tetragonal BaCN2 by r2SCAN+rVV10 -> magnetization M 0.0 Bohr magnetons per atom
Mo2Ir3B4 (Cmmm), no spin by r2SCAN -> volume per atom 11 Å³/atom
Al2NiPt (P4/mmm) by r2SCAN -> magnetization M 0.0 Bohr magnetons per atom
Cr2O16P4Pb3 (P2_1/c) by r2SCAN+U -> theoretical band gap Eg 3.4 eV
α-TiCl3 (R-3) by r2SCAN+rVV10 (remark: the magnetic order is undecided) -> magnetization M 0.2 Bohr magnetons per atom
CoMn3O8Rb (R3m) by r2SCAN+rVV10 -> site magnetic moment (max.) 2.51 μ_B, μ0M 0.00 T, energy change from FM to the most stable non-FM ordering -8 meV per magnetic atom
LiCoWCl6 (P321) by r2SCAN+U+rVV10 -> site magnetic moment (max.) 2.65 μ_B, μ0M 0.00 T, energy change from FM to the most stable non-FM ordering -84 meV per magnetic atom
Li2O3Pt (C2/m) by r2SCAN -> D_calc 7.67 g/cm^3, decomposition energy (negative if stable) -78 meV atom⁻¹, cohesive energy Ec 4.39 eV/atom
AsRuZr (P-62m) by r2SCAN+rVV10 -> bulk modulus 207 GPa
TlAuSe3 (C2/c) by HSE06 -> theoretical band gap Eg 1.4 eV
BaPbHgF6 (P-6) by PBE0 -> formation enthalpy -2.6 eV/atom
LiPb2Y (P4/nmm) by r2SCAN -> formation enthalpy -0.4 eV/atom
HfPt2Te2 (R-3m) by optB88-vdW -> magnetization M 0.0 Bohr magnetons per atom
Al2ZnZr (P4/mmm) by the RPA on formation and cohesion (on PBEsol's orbitals) (remark: from hcp Zr) -> E_f (RPA) -0.50 eV/atom
BePtSc (Pnma), nonmagnetic calculation by r2SCAN -> D_calc 9.23 g/cm^3, cohesive energy Ec 5.47 eV/atom, electronic density of states at the Fermi level N(EF) 0.489 per eV per atom
CoF6LiNi (P4_2nm) by r2SCAN+U -> site magnetic moment (max.) 3.13 μ_B, μ0M 0.00 T, energy change from FM to the most stable non-FM ordering -36 meV per magnetic atom
Ba2MoO6Ta (P6_3/mmc) by r2SCAN -> formation enthalpy -3.0 eV/atom
Mn2Th3Ge2O4 (I4/mmm) by r2SCAN -> volume per atom 17 Å³/atom
PdSSe (P2_1/c) by vdW-DF3-opt2 -> D_calc 5.92 g/cm^3, decomposition energy (negative if stable) 37 meV atom⁻¹
HfIr2Si2W (P2_1/m) by r2SCAN -> D_calc 14.96 g/cm^3, decomposition energy (negative if stable) 20 meV atom⁻¹, cohesive energy Ec 7.12 eV/atom, electronic density of states at the Fermi level N(EF) 0.40 per eV per atom
HfN2Zn (P6_3mc) by r2SCAN -> D_calc 9.36 g/cm^3, decomposition energy (negative if stable) -65 meV atom⁻¹, cohesive energy Ec 5.52 eV/atom
AsKZn (I4_1md) by r2SCAN+rVV10 -> D_calc 4.07 g/cm^3, cohesive energy Ec 2.33 eV/atom, electronic density of states at the Fermi level N(EF) 0.023 per eV per atom
BeSiZr (P6_3/mmc) by PBE -> volume per atom 15 Å³/atom
O2Si (P6_3/mmc), nonmagnetic calculation by r2SCAN+U -> theoretical minimum vertical gap between the valence and conduction bands 6.48 eV; vs expt.: O2Si (P42/mnm): optical gap = 8.75 eV (single crystal, 290 K, optical absorption threshold)
BaMg2P2 (I4/mmm) by HSE06 -> theoretical minimum vertical gap between the valence and conduction bands 1.94 eV
NaCu3S3 (P-6m2) by PBEsol -> formation enthalpy -0.4 eV/atom
LiS2Tl (I-42d) by HSE06 -> theoretical band gap Eg 2.2 eV
BrOV (Pmmn) by r2SCAN -> volume per atom 19 Å³/atom; vs expt.: volume = 17.92 Å³/atom (diffraction)
LiAlVF6 (P-31c) by r2SCAN+U -> decomposition energy (negative if stable) 37 meV atom⁻¹
Mg(OH)2·H2O (Pc) by r2SCAN+rVV10 -> formation enthalpy -1.6 eV/atom
Cl7MoTc (P2_1/c) by r2SCAN+U+rVV10 -> theoretical minimum vertical gap between the valence and conduction bands 1.73 eV
AgBa4Cu2FeO8 (P4_2/mmc) by r2SCAN+U -> formation enthalpy -2.0 eV/atom